Formula, Space group, Case, measured, Theory, Remark, Result
ordered Ge0.7Si0.3, "R3m, No. 160", +0.8% biaxial strain parallel to (10-10), -, DFT (PBE), -, energy difference ΔE with respect to the unstrained lattice 1.406 meV/atom; ⟨σ_∥⟩ (tension positive) 1.238 GPa
Al3B5N8, "Cm, No. 8", +2% [100] uniaxial strain, -, PET-OMat-S (machine-learned potential), -, V/N 7.7 Å3/atom
AlF3, Pm-3m, -2% biaxial strain in the (001) plane, -, vdW-DF-cx, doubtful, direction-averaged hole mass m_h (harmonic mean) 2.622 m0
In5Al2As5Sb2, R3m, -, -, r2SCAN meta-GGA, -, formation enthalpy -0.36 eV atom⁻¹
B3NP2, P3m1, -, -, DFT-LDA, doubtful: it includes the strain energy of another functional's geometry, formation enthalpy -0.35 eV atom⁻¹
IrO2, P42/mnm, -2% uniaxial strain along [110], unstrained IrO2 (P42/mnm): volume 10.68 Å³/atom (diffraction), PET-OMat-S (machine-learned potential), -, V/N 10.8 Å3/atom
FeNi, "P-6m2, No. 187", "-2.4% uniaxial deformation along [1-100], cell otherwise fixed", "unstrained Fe0.5Ni0.5 (alloy, Fm-3m): saturation moment per atom 1.56 μB (single crystal, 300 K, disordered, volume magnetization)", DFT (PBEsol), -, net magnetic moment μ 1.52 μB/atom
In3N2As, Imm2, +2% biaxial strain in the (001) plane, -, SevenNet-l3i5 (machine-learned potential), -, V/N 19.9 Å3/atom
MoTiZr2Se8, "P2/m, No. 10", -, -, PBE+D3(BJ), -, V/N 21.8 Å3/atom
ScAl2, Fd-3m, on the lattice of ScCo2, -, DFT (PBEsol), -, "near-Fermi-level density of states (DOS, window half-width ≈ 0.2 eV) 0.586 states/eV per atom; G_H 162.1 GPa; Young's modulus (Voigt–Reuss–Hill average) 406.8 GPa; stiffness matrix element C11 501.4 GPa; stiffness matrix element C12 163.6 GPa; stiffness matrix element C44 157.8 GPa"
Y2Re4SiGeC2, Amm2, +2.4% biaxial strain in the (001) plane, -, DFT (PBEsol), -, "near-Fermi-level density of states (DOS, window half-width ≈ 0.2 eV) 0.525 states/eV per atom"
TaCaSbO6, "F-43m, No. 216", -, -, LDA+U, -, electron band mass 0.38 m0
VMoS2Se2, "P-6m2, No. 187", -, -, DFT (PBEsol), doubtful: it includes the strain energy of another functional's geometry, formation enthalpy -0.83 eV atom⁻¹
Ba2Ca3As2O2, I4/mmm, -, -, DFT (PBEsol), -, ρ_calc 4.426 g/cm^3; mean NN distance 2.679 Å; lattice constant a 4.608 Å; lattice parameter c 20.38 Å; Ca-site bond length averaged over the 4 nearest neighbours 2.693 Å
WTiO5, "Cc, No. 9", -, -, vdW-DF, -, V/N 12.0 Å3/atom
TiBaPCl, "R3m, No. 160", -, -, DFT (PBE), -, mean Fermi velocity ⟨v_F⟩ 1.554 10⁵ m/s